Calculated properties

monoclinic GaAlB<sub>2</sub>N<sub>4</sub> in Pm
functional: PET-OMat-S (machine-learned potential)
Voigt–Reuss–Hill shear modulus: 127.2 GPa
E<sub>VRH</sub>: 323.0 GPa
Poisson's ratio (Voigt–Reuss–Hill average): 0.270
Vickers hardness (empirical model): 19.20 GPa
polycrystalline P-wave velocity: 9.781 km/s
isotropic aggregate V<sub>S</sub>: 5.491 km/s

paraelectric LiNbO<sub>3</sub>
functional: SevenNet-l3i5 (machine-learned potential)
Voigt–Reuss–Hill shear modulus: 80.30 GPa
E<sub>VRH</sub>: 202.8 GPa
elastic stiffness c11: 254.5 GPa
elastic stiffness c12: 77.94 GPa
elastic stiffness c13: 97.98 GPa
elastic stiffness c33: 224.7 GPa
expt.: LiNbO3 (R3c): Young's modulus = 170 GPa; LiNbO3 (trigonal, R3c): shear modulus = 66.2 GPa (single crystal, 293 K, Hill average of single-crystal constants, adiabatic, resonance)

rhombohedral graphite (C), initial symmetry R-3m, configuration 1
functional: GFN1-xTB (tight binding)
Voigt–Reuss–Hill shear modulus: 110.5 GPa
E<sub>VRH</sub>: 275.4 GPa
elastic stiffness c11: 1169 GPa
elastic stiffness c12: 336.8 GPa
elastic stiffness c13: 2.05 GPa
elastic stiffness c33: 24.31 GPa
expt.: C (diamond, Fd-3m): shear modulus = 536 GPa (treated as isotropic solid), Young's modulus = 1200 GPa (298 K)

tetragonal LuMgAlC<sub>2</sub> in P-4m2
functional: PET-OMAD-S (machine-learned potential)
Voigt–Reuss–Hill shear modulus: 87.03 GPa
E<sub>VRH</sub>: 208.7 GPa
elastic stiffness c11: 227.4 GPa
elastic stiffness c12: 92.34 GPa
elastic stiffness c13: 25.08 GPa
elastic stiffness c33: 300.7 GPa

monoclinic Ga<sub>5</sub>AlSb<sub>6</sub> in Cm
functional: PET-OMat-S (machine-learned potential)
Voigt–Reuss–Hill shear modulus: 27.61 GPa
E<sub>VRH</sub>: 68.55 GPa
Poisson's ratio (Voigt–Reuss–Hill average): 0.241
Vickers hardness (empirical model): 4.170 GPa
polycrystalline P-wave velocity: 3.989 km/s
isotropic aggregate V<sub>S</sub>: 2.329 km/s

beta-Sn3N4 in P63/m
functional: GGA-PBEsol
Voigt–Reuss–Hill shear modulus: 31.26 GPa
E<sub>VRH</sub>: 85.91 GPa
elastic stiffness c11: 141.4 GPa
elastic stiffness c12: 107.6 GPa
elastic stiffness c13: 70.73 GPa
elastic stiffness c33: 256.1 GPa
expt.: Sn3N4 (γ, spinel, Fd-3m): shear modulus = 64 GPa (nanoindentation)

tetragonal SrCu<sub>2</sub>S<sub>2</sub> in I4/mmm, at the lattice parameters of BaCu<sub>2</sub>S<sub>2</sub>
functional: AM05
Voigt–Reuss–Hill shear modulus: 21.22 GPa
E<sub>VRH</sub>: 56.56 GPa
elastic stiffness c11: 121.1 GPa
elastic stiffness c12: 10.19 GPa
elastic stiffness c13: 33.98 GPa

trigonal CsScMo<sub>2</sub>O<sub>8</sub> in P-3m1
functional: r²SCAN
Voigt–Reuss–Hill shear modulus: 19.28 GPa
E<sub>VRH</sub>: 47.59 GPa
elastic stiffness c11: 86.07 GPa
elastic stiffness c12: 37.82 GPa
elastic stiffness c13: 12.86 GPa

trigonal TiO<sub>2</sub> in P3<sub>1</sub>21
functional: GGA-PBEsol
Voigt–Reuss–Hill shear modulus: 13.14 GPa
E<sub>VRH</sub>: 35.01 GPa
elastic stiffness c11: 59.27 GPa
elastic stiffness c12: 20.48 GPa
elastic stiffness c13: 24.85 GPa
expt.: TiO2 (phase not stated): Young's modulus = 290 GPa (ceramic); TiO2 (tetragonal): shear modulus = 113 GPa (293 K, polycrystal average from single-crystal data)

tetragonal CoRh<sub>2</sub>NiAl<sub>4</sub> in I4mm
functional: SevenNet-l3i5 (machine-learned potential)
Voigt–Reuss–Hill shear modulus: 52.26 GPa
E<sub>VRH</sub>: 142.8 GPa
elastic stiffness c11: 263.8 GPa
elastic stiffness c12: 109.6 GPa
elastic stiffness c13: 156.7 GPa
elastic stiffness c33: 223.2 GPa

trigonal Al<sub>3</sub>PAs<sub>2</sub> in P3m1
functional: SevenNet-l3i5 (machine-learned potential)
Voigt–Reuss–Hill shear modulus: 34.29 GPa
E<sub>VRH</sub>: 89.02 GPa
elastic stiffness c11: 128.3 GPa
elastic stiffness c12: 52.25 GPa
elastic stiffness c13: 41.58 GPa
elastic stiffness c33: 133.4 GPa

orthorhombic BaSrZr<sub>2</sub>O<sub>6</sub> in Pmm2
functional: MACE-MPA-0 (machine-learned potential)
Voigt–Reuss–Hill shear modulus: 73.70 GPa
E<sub>VRH</sub>: 188.6 GPa
Poisson's ratio (Voigt–Reuss–Hill average): 0.280
polycrystalline P-wave velocity: 6.604 km/s
isotropic aggregate V<sub>S</sub>: 3.654 km/s
Debye temperature derived from elastic moduli: 489.9 K

tetragonal ordered MgS<sub>0.5</sub>Se<sub>0.5</sub> in P-4m2
functional: GGA-PBEsol
Voigt–Reuss–Hill shear modulus: 16.48 GPa
E<sub>VRH</sub>: 44.79 GPa
elastic stiffness c11: 81.24 GPa
elastic stiffness c12: 31.18 GPa
elastic stiffness c13: 46.96 GPa

cubic CaB<sub>6</sub> in Pm-3m
functional: GGA-PBE
Voigt–Reuss–Hill shear modulus: 84.98 GPa
E<sub>VRH</sub>: 214.3 GPa
elastic stiffness c11: 430.4 GPa
elastic stiffness c12: 9.09 GPa
elastic stiffness c44: 41.32 GPa
Poisson's ratio (Voigt–Reuss–Hill average): 0.261
expt.: Young's modulus = 451 GPa (298 K)

rock salt KCl
functional: SevenNet-0+D3(BJ) (machine-learned potential)
Voigt–Reuss–Hill shear modulus: 11.55 GPa
E<sub>VRH</sub>: 29.32 GPa
elastic stiffness c11: 49.35 GPa
elastic stiffness c12: 7.15 GPa
elastic stiffness c44: 7.53 GPa
Poisson's ratio (Voigt–Reuss–Hill average): 0.270
expt.: shear modulus = 10.5 GPa (isotropic-solid value), Young's modulus = 25 GPa (cubic, 293 K, polycrystalline average calculated from single-crystal elastic data), C11 = 40.78 GPa (NaCl structure, single crystal, 298 K, adiabatic, ultrasonic), C12 = 6.9 GPa (295 K), C44 = 6.31 GPa (cubic, single crystal, 298 K), Poisson's ratio = 0.259 (298.15 K)

tetragonal Pt<sub>2</sub>AlCu<sub>9</sub> in P4/mmm
functional: MACE-MPA-0 (machine-learned potential)
Voigt–Reuss–Hill shear modulus: 50.19 GPa
E<sub>VRH</sub>: 135.0 GPa
elastic stiffness c11: 183.9 GPa
elastic stiffness c12: 123.0 GPa
elastic stiffness c13: 131.8 GPa
elastic stiffness c33: 163.4 GPa

cubic Te in Pm-3m
functional: PET-OMat-S (machine-learned potential)
Voigt–Reuss–Hill shear modulus: 13.05 GPa
E<sub>VRH</sub>: 35.56 GPa
elastic stiffness c11: 65.86 GPa
elastic stiffness c12: 31.82 GPa
elastic stiffness c44: 10.91 GPa
Poisson's ratio (Voigt–Reuss–Hill average): 0.363
expt.: Te (A8, P3121): shear modulus = 16.7 GPa; Te (P3121): Young's modulus = 41 GPa; Te (hexagonal, P3121): Poisson's ratio = 0.33

hexagonal CdTe
functional: BLYP
Voigt–Reuss–Hill shear modulus: 12.44 GPa
E<sub>VRH</sub>: 33.01 GPa
elastic stiffness c11: 48.32 GPa
elastic stiffness c12: 25.24 GPa
elastic stiffness c13: 19.90 GPa
expt.: CdTe (F-43m): shear modulus = 14.2 GPa; CdTe (phase not stated): Young's modulus = 35.9 GPa (polycrystal, 77 K, hot-pressed Irtran)

Co2PdNi in P-6m2
functional: EAM (force field)
Voigt–Reuss–Hill shear modulus: 60.69 GPa
E<sub>VRH</sub>: 163.0 GPa
elastic stiffness c11: 254.2 GPa
elastic stiffness c12: 145.9 GPa
elastic stiffness c13: 115.2 GPa
elastic stiffness c33: 294.1 GPa

rhombohedral Cs<sub>2</sub>SBr<sub>3</sub>I<sub>3</sub> in R3m
functional: SevenNet-l3i5 (machine-learned potential)
Voigt–Reuss–Hill shear modulus: 2.70 GPa
E<sub>VRH</sub>: 7.35 GPa
elastic stiffness c11: 12.14 GPa
elastic stiffness c12: 6.97 GPa
elastic stiffness c13: 6.85 GPa
elastic stiffness c33: 14.63 GPa

tetragonal ordered Hf<sub>0.4</sub>Zr<sub>0.6</sub>O<sub>2</sub> in I4/mmm
functional: MACE-MPA-0 (machine-learned potential)
Voigt–Reuss–Hill shear modulus: 90.24 GPa
E<sub>VRH</sub>: 240.2 GPa
elastic stiffness c11: 354.7 GPa
elastic stiffness c12: 268.3 GPa
elastic stiffness c13: 87.89 GPa
elastic stiffness c33: 536.2 GPa

trigonal In<sub>2</sub>GaAs<sub>3</sub> in P3m1
functional: GGA-PBE
Voigt–Reuss–Hill shear modulus: 28.21 GPa
E<sub>VRH</sub>: 71.53 GPa
elastic stiffness c11: 92.41 GPa
elastic stiffness c12: 32.45 GPa
elastic stiffness c13: 27.08 GPa
elastic stiffness c33: 104.1 GPa

Ge3SSe2 in P-3m1
functional: GGA-PBEsol
Voigt–Reuss–Hill shear modulus: 50.62 GPa
E<sub>VRH</sub>: 121.9 GPa
elastic stiffness c11: 132.2 GPa
elastic stiffness c12: 27.86 GPa
elastic stiffness c13: 46.07 GPa
elastic stiffness c33: 113.0 GPa

trigonal Cu<sub>2</sub>InGaO<sub>4</sub> in P-3m1
functional: MACE-MPA-0 (machine-learned potential)
Voigt–Reuss–Hill shear modulus: 43.82 GPa
E<sub>VRH</sub>: 118.1 GPa
elastic stiffness c11: 176.9 GPa
elastic stiffness c12: 83.61 GPa
elastic stiffness c13: 87.24 GPa
elastic stiffness c33: 336.9 GPa

trigonal IrCoNiAl<sub>3</sub> in P3m1
functional: MACE-MPA-0 (machine-learned potential)
Voigt–Reuss–Hill shear modulus: 77.33 GPa
E<sub>VRH</sub>: 204.7 GPa
elastic stiffness c11: 321.8 GPa
elastic stiffness c12: 136.9 GPa
elastic stiffness c13: 115.0 GPa
elastic stiffness c33: 365.7 GPa

CaCl2 in Fm-3m
functional: SCAN
Voigt–Reuss–Hill shear modulus: 11.20 GPa
E<sub>VRH</sub>: 30.90 GPa
elastic stiffness c11: 97.01 GPa
elastic stiffness c12: 15.35 GPa
elastic stiffness c44: 2.77 GPa

cubic perovskite PbSnO<sub>3</sub> in Pm-3m
functional: GGA-PBE
Voigt–Reuss–Hill shear modulus: 80.33 GPa
E<sub>VRH</sub>: 203.4 GPa
elastic stiffness c11: 260.6 GPa
elastic stiffness c12: 87.12 GPa
elastic stiffness c44: 76.30 GPa

tetragonal MnFe<sub>3</sub>Pd<sub>2</sub>Pt<sub>2</sub> in P4mm
functional: PET-OMat-S (machine-learned potential)
Voigt–Reuss–Hill shear modulus: 70.99 GPa
E<sub>VRH</sub>: 184.8 GPa
elastic stiffness c11: 269.4 GPa
elastic stiffness c12: 58.51 GPa
elastic stiffness c13: 129.0 GPa
elastic stiffness c33: 230.5 GPa

trigonal CoCuNi in P3m1
functional: EAM (force field)
Voigt–Reuss–Hill shear modulus: 70.40 GPa
E<sub>VRH</sub>: 183.4 GPa
elastic stiffness c11: 276.4 GPa
elastic stiffness c12: 108.8 GPa
elastic stiffness c13: 82.98 GPa
elastic stiffness c33: 291.6 GPa

orthorhombic ordered Sc<sub>0.8</sub>Ga<sub>0.2</sub>N in Immm
functional: SevenNet-0 (machine-learned potential)
Voigt–Reuss–Hill shear modulus: 113.5 GPa
E<sub>VRH</sub>: 287.7 GPa
Poisson's ratio (Voigt–Reuss–Hill average): 0.268
polycrystalline P-wave velocity: 8.659 km/s
isotropic aggregate V<sub>S</sub>: 4.877 km/s
Debye temperature derived from elastic moduli: 723.6 K

L10 AuPd
functional: MACE-MPA-0 (machine-learned potential)
Voigt–Reuss–Hill shear modulus: 37.55 GPa
E<sub>VRH</sub>: 103.4 GPa
elastic stiffness c11: 176.2 GPa
elastic stiffness c12: 102.1 GPa
elastic stiffness c13: 135.2 GPa
elastic stiffness c33: 165.3 GPa

monoclinic Ta<sub>5</sub>CrC<sub>3</sub>Si<sub>3</sub> in Cm
functional: SevenNet-0 (machine-learned potential)
Voigt–Reuss–Hill shear modulus: 62.81 GPa
E<sub>VRH</sub>: 171.6 GPa